Simulation summary

CaMgCd2Cl8 (space group P2/m), superlattice with a 1 + 1 repeat by SevenNet-0+D3(BJ) (machine-learned potential) -> bulk modulus B 21 GPa
cubic lanthanum aluminium oxide (space group Pm-3m) by GW (G0W0@PBE) -> computed band gap 4.77 eV; vs experiment: LaAlO3 (rhombohedral perovskite, R-3c): band gap 5.5 eV (single crystal, 300 K, VUV optical absorption)
WMoSe2TeS (space group P3m1), superlattice with a 1 + 1 repeat by GW (G0W0@PBE) -> computed band gap 0.89 eV
anatase-type zirconium(IV) oxide (space group I41/amd) by PBE0@PBE -> computed band gap 6.58 eV; vs experiment: ZrO2 (phase not stated): band gap 5.68 eV
Zr2Ti2NbWN6 (space group P3m1), superlattice with a 2 + 2 repeat by PBEsol -> density 8.496 g/cc, mean NN distance 2.160 angstrom, lattice parameter a 3.082 angstrom, c lattice constant 30.37 angstrom, average distance between Nb and its 6 nearest neighbours 2.195 angstrom, average distance between W and its 6 nearest neighbours 2.158 angstrom
Ta2Mo2CN (space group P2/m) by PBEsol -> heat of formation -0.56 eV/atom
TaNbCN (space group P-6m2), 4 + 4 superlattice by PET-MAD-S 1.6 (machine-learned potential) -> average volume per atom 11.2 A^3/atom
CoPtGeSi (space group P4mm) by PBEsol -> heat of formation -0.39 eV/atom
molybdenum(IV) selenide, two-dimensional crystal, 2L, θ = 0°, Se-over-hollow registry by LDA (remark: doubtful) -> electron affinity χ 4.14 eV
hafnium(IV) sulfide, two-dimensional crystal, two monolayers in the same orientation, sulfur above sulfur by LDA -> electron affinity χ 5.49 eV
WS2 (space group P63/mmc) by GW (G0W0@PBE) -> computed band gap 1.35 eV; vs experiment: band gap 1.4 eV (layered van der Waals crystal, 300 K, ionic liquid-gated ambipolar transistor transfer curves)
TaS2, sheet by LDA -> work function φ 5.32 eV
PbSb2Te4, two-dimensional crystal, bilayer, 180° twist, Te on top of Sb by rev-vdW-DF2 (remark: doubtful) -> electron affinity χ 4.55 eV
Sc2TaNbO8 (space group Cmmm), superlattice with a 2 + 2 repeat by MACE-MPA-0 (machine-learned potential) -> heat of formation -3.23 eV/atom
Ti2Sn (space group P63/mmc) by PW91 -> N(E) within ~0.4 eV of EF 0.899 states/eV per atom
BaSrCuO2Br (space group R3m), superlattice with a 1 + 1 repeat by MACE-MPA-0+D3(BJ) (machine-learned potential) -> average volume per atom 24.2 A^3/atom
Ta2AsP (space group Imm2) by LDA (remark: doubtful: it includes the strain energy of another functional's geometry) -> heat of formation -0.81 eV/atom
PtClBr, two-dimensional crystal, double layer, interlayer rotation 180°, Br–Br eclipsed across the interface by LDA (remark: doubtful) -> work function φ 5.53 eV
alpha-titanium by PBE -> average volume per atom 17.4 A^3/atom; vs experiment: volume 17.64 Å³/atom (diffraction)
antifluorite dimagnesium silicide by PBE (remark: doubtful: it includes the strain energy of another functional's geometry) -> heat of formation -0.16 eV/atom; vs experiment: formation enthalpy -67 kJ/mol
PbBr2, sheet, two layers, turned 180°, Br over a deeper Br by r²SCAN+rVV10 -> electron affinity χ 4.20 eV
PtAgCu2 (space group P4/mmm) by r²SCAN (remark: doubtful: it includes the strain energy of another functional's geometry) -> heat of formation -0.07 eV/atom
CuPt-ordered InGaSb2 by PET-OMAD-S (machine-learned potential) -> heat of formation -0.08 eV/atom
TiTaMo (space group Imma) by PBEsol -> average volume per atom 16.5 A^3/atom